DFT results

[SevenNet-0 (machine-learned potential)] Mg4RhPd2Ag in No. 166: lowest optical phonon at the zone centre (negative if imaginary) = 68.16 cm⁻¹
[PET-MAD-S 1.6 (machine-learned potential)] Cd3NbAu4 in No. 123: elastic constant C44 = 30.84 GPa, Poisson's ratio (Hill average) = 0.409, longitudinal speed of sound in a polycrystal = 3.177 km/s, transverse speed of sound in a polycrystal = 1.244 km/s, elastic Debye temperature = 159.0 K
[DFT (LDA)] Bi4SeTe5 in Imm2: density of states within about 0.2 eV of the Fermi level = 0.637 states/eV per atom
[rev-vdW-DF2] N in P-1 (remark: doubtful): hole mass (harmonic mean over directions) = 5.160 m_e
[DFT (r2SCAN)] Ge2AsP in No. 38: density of states within about 0.4 eV of the Fermi level = 0.212 states/eV per atom
[DFT (r2SCAN)] Pt3Pd4Ge4 in No. 156: density of states within about 0.4 eV of the Fermi level = 0.283 states/eV per atom
[DFT-PBEsol] RbMgCuTe2 in No. 119, +3% uniaxial deformation along [110]: mean electron mass = 0.16 m_e
[DFT-PBEsol] Ir7Cd in No. 225, at the lattice parameters of Ir7Ga: longitudinal speed of sound in a polycrystal = 5.491 km/s, transverse speed of sound in a polycrystal = 3.003 km/s, elastic Debye temperature = 413.4 K
[hybrid DFT (HSE06)] ZnCdVN3 in No. 8, at the lattice parameters of ZnCdTaN3: calculated band gap = 2.29 eV
[DFT-PBEsol] Nb2Fe3Co in No. 194, external pressure of 12 GPa: density of states within about 0.4 eV of the Fermi level = 1.268 states/eV per atom, spin polarisation near the Fermi level = 8.40 %, largest spin moment on one atom = 0.780 μB, magnetocrystalline anisotropy (positive for an easy axis) = 0.019 meV/atom, magnetocrystalline anisotropy per volume (positive for an easy axis) = 0.263 MJ/m³, orbital moment of the most magnetic element = 0.017 μB
[DFT (r2SCAN)] In2GeTe4 in No. 119: density = 6.294 g/cm³, mean distance to the nearest neighbour = 2.924 Å, lattice constant a = 6.041 Å, lattice constant c = 11.75 Å, mean distance from the In site to its 6 nearest neighbours = 2.996 Å
[DFT-PBEsol] Pb4HgSTe4 in No. 107: density of states within about 0.2 eV of the Fermi level = 0.351 states/eV per atom
[DFT (r2SCAN)] NaCrHfTe4 in Cm, spins alternating (001) planes: net moment = 0.00 μB/atom
[r2SCAN+D3(BJ)] HfS2 in No. 227: energy of formation = -1.89 eV/atom
[DFT-PBEsol] Nd2MnReSn2 in No. 115: volume = 23.4 Å³/atom
[hybrid DFT (HSE06)] Heusler NbCo2Al in Fm-3m, -1.5% uniaxial strain along [001]: density of states within about 0.2 eV of the Fermi level = 0.160 states/eV per atom, spin polarisation near the Fermi level = 67.63 %, largest spin moment on one atom = 1.349 μB; vs measured: unstrained NbCo2Al (Fm-3m): ordered moment 0.67 μB (for Co)
[DFT-PBEsol] Mn7S2Te5 in No. 160: energy of formation = 0.03 eV/atom
[HSE06+D3(BJ)] shcherbinaite (V2O5): energy of formation = -2.26 eV/atom; vs measured: formation enthalpy -1550 kJ/mol (298 K, Kubaschewski thermochemical tables)
[MACE-MPA-0 (machine-learned potential)] CaZn5O6 in No. 156: volume = 13.3 Å³/atom
[DFT-PBEsol] MgLa2CrO6 in R-3: volume = 11.5 Å³/atom
[hybrid DFT (HSE06)] BaSn3O4 in No. 190: mean electron mass = 0.51 m_e
[hybrid DFT (HSE06)] ZrSeTe in No. 12 (remark: doubtful: it includes the strain energy of another functional's geometry): energy of formation = -1.29 eV/atom
[hybrid DFT (HSE06)] GaAl2N2As in No. 156, +0.75% biaxial strain parallel to (10-10): density of states within about 0.4 eV of the Fermi level = 0.086 states/eV per atom
[WC] SrTiH4 in No. 166: calculated band gap = 0.00 eV
[rev-vdW-DF2] La2SiBr2 in No. 164 (remark: without LO-TO splitting): top optical phonon = 277 cm-1
[EAM (force field)] PtCu3Al4 in No. 229: volume = 13.6 Å³/atom
[vdW-DF2] La2NiCu in No. 225 (remark: doubtful: it includes the strain energy of another functional's geometry): energy relative to the P21/m structure = 88.71 meV/atom
[vdW-DF] Zn5Ir6Al in No. 71, +2% uniaxial deformation along [100]: calculated band gap = 0.00 eV
[optPBE-vdW] HfS2O6 in No. 164: onset of strong absorption (10 per μm) = 4.992 eV, reflectance at 589 nm = 10.12 %, refractive index at 589 nm = 1.933, extinction coefficient at 589 nm = 0.000, refractive index at 193 nm = 1.933, extinction coefficient at 193 nm = 1.126
[HSE06+D3(BJ)] C16H4F6P2O2 in No. 2: energy of formation = -0.37 eV/atom
[DFT (r2SCAN)] MnCo4In3 in No. 166, +0.5% biaxial strain parallel to (0001): density of states within about 0.2 eV of the Fermi level = 0.891 states/eV per atom, spin polarisation near the Fermi level = -50.03 %, largest spin moment on one atom = 3.667 μB
[DFT-PBEsol] La2ScAlO6 in I4/m: energy of formation = -3.50 eV/atom